KAlRu2O6 in Imm2, no. 44, +0.5% biaxial strain in the (001) plane | r2SCAN | largest K–ligand distance in the first coordination shell: 2.562 angstrom | strain perpendicular to the (001) plane: -0.430 %
HP3-SiS2 | PBEsol | cell volume per atom: 21.7 Å3/atom; vs experiment: volume = 21.34 Å³/atom (diffraction)
InGaAlAs3 in Pmm2, no. 25 | LDA | cell volume per atom: 23.9 Å3/atom
NbWCN in P3m1, no. 156, -1.2% biaxial strain in the (0001) plane | PET-OMAD-S (machine-learned potential) | cell volume per atom: 10.5 Å3/atom
hcp Re | PBEsol (remark: doubtful) | Fermi-surface average of vF: 5.165 10⁵ m/s
GaInAsBi in R3m, no. 160 | PBE (remark: without LO-TO splitting) | maximum zone-center phonon frequency (no LO-TO splitting): 217 cm-1
LaScAl2O6 in Imm2, no. 44 | MACE-MPA-0 (machine-learned potential) | cell volume per atom: 10.5 Å3/atom
WSeTe, 2D sheet, +0.5% uniaxial strain along a shortest lattice vector | r2SCAN | electron affinity (EA): 3.65 eV
LaHg in Pm-3m, no. 221, on the lattice of LaZn | LDA | near-Fermi-level density of states (DOS, window half-width ≈ 0.2 eV): 1.107 states/eV per atom | Fermi-surface average of vF: 4.663 10⁵ m/s
Ga2BP3 in Imm2, no. 44 | PBE+D4 | average electron effective mass: 0.34 m_0
TiSiC2 in P63mc | PBEsol | calculated Eg (direct): 1.165 eV
Mg3Cd3Zn2S8 in C2/m, no. 12 | PBE (remark: doubtful) | average electron effective mass: 0.28 m_0
Rb6AuCuO2 in P-6m2, no. 187, on the lattice of Cs6AuCuO2 | PBEsol | calculated E_gap: 1.07 eV
TaPtGe in P4/nmm, at 4 GPa | LDA (VWN) | near-Fermi-level density of states (DOS, window half-width ≈ 0.2 eV): 0.666 states/eV per atom
CuSnO2 in P4/nmm | PBE+D3(BJ) | ΔEf: -0.87 eV per atom
Ti2VCu3 in P3m1, at 2 GPa | r2SCAN | calculated E_gap: 0.00 eV
In2GaAlS6 in P-6m2, no. 187, at 1 GPa | PBEsol (remark: doubtful) | harmonic mean of the directional hole effective masses: 0.792 m_0
6H-ZnS, started as P63mc | HSEsol | calculated Eg (direct): 3.261 eV; vs experiment: band gap = 3.84 eV (6H)
In5GaSe6, 2D sheet, +4.8% biaxial strain in its plane | HSE06@PBE | calculated E_gap: 1.25 eV
Cr2O3 in R-3c, no. 167, +0.75% uniaxial strain along [11-20] | PBEsol | a: 4.845 angstrom | unit-cell parameter c: 13.69 angstrom | ρ: 5.417 g/cm³ | average nearest-neighbor distance ⟨dNN⟩: 1.939 angstrom | minimum first-shell coordination distance d_min of O: 1.939 angstrom | largest O–ligand distance in the first coordination shell: 1.999 angstrom; vs experiment: unstrained Cr2O3 (R-3c): a = 4.93, c = 13.51 Å; unstrained Cr2O3 (eskolaite, R-3c): density = 5.21 g/cm³ (298 K)
WMoSe2Te2 in P-6m2, no. 187 | PBE+D3(BJ) | harmonic mean of the directional hole effective masses: 0.593 m_0 | G_Hill: 43.18 GPa | VRH-averaged elastic modulus E: 102.2 GPa | elastic tensor component C11: 167.3 GPa | elastic tensor component C12: 32.15 GPa
Pb2SeTe in R3m | PBEsol | ΔEf: -0.23 eV per atom
CsCrS2 in R-3m, no. 166 | PBEsol | cell volume per atom: 22.0 Å3/atom
CaTaTe3 in P63/mmc, no. 194 | PET-OMat-S (machine-learned potential) | ΔEf: -0.54 eV per atom
rutile GeO2 in P42/mnm, +2% uniaxial strain along [001] | PBE (remark: without LO-TO splitting) | maximum zone-center phonon frequency (no LO-TO splitting): 778 cm-1; vs experiment: unstrained GeO2 (rutile-type, P42/mnm): highest zone-centre phonon = 873 cm⁻¹ (300 K, micro-Raman spectroscopy)
WTa3Se4Te4 in P3m1, no. 156, +1.5% uniaxial strain along [0001] | rVV10 | cell volume per atom: 25.5 Å3/atom
SnAl2HfO6 in P4/mmm | HSE06@PBE | calculated Eg (direct): 3.157 eV
CoNi2Cu in Cmmm | EAM (force field) | K0: 168 GPa
alpha-MgSO4 | PBE | a: 5.216 angstrom | unit-cell edge length b: 8.005 angstrom | unit-cell parameter c: 6.599 angstrom | ρ: 2.901 g/cm³ | average nearest-neighbor distance ⟨dNN⟩: 1.574 angstrom | minimum first-shell coordination distance d_min of O: 1.465 angstrom; vs experiment: a = 5.175, b = 7.876, c = 6.495 Å (300 K, neutron powder diffraction, on the paper's own axes), density = 2.93 g/cm³
SnSiO4 in P2, no. 3, -2% uniaxial strain along [010] | PBEsol+D3 | harmonic mean of the directional hole effective masses: 4.870 m_0
Al3PAs2 in Imm2, no. 44, -0.5% uniaxial strain along [010] | PBEsol (remark: without LO-TO splitting) | maximum zone-center phonon frequency (no LO-TO splitting): 419 cm-1
Co2RuSi in Fm-3m, no. 225 | LDA | ρ: 9.119 g/cm³ | average nearest-neighbor distance ⟨dNN⟩: 2.445 angstrom | a: 5.645 angstrom | mean distance between the ruthenium site and the 8 closest atoms: 2.445 angstrom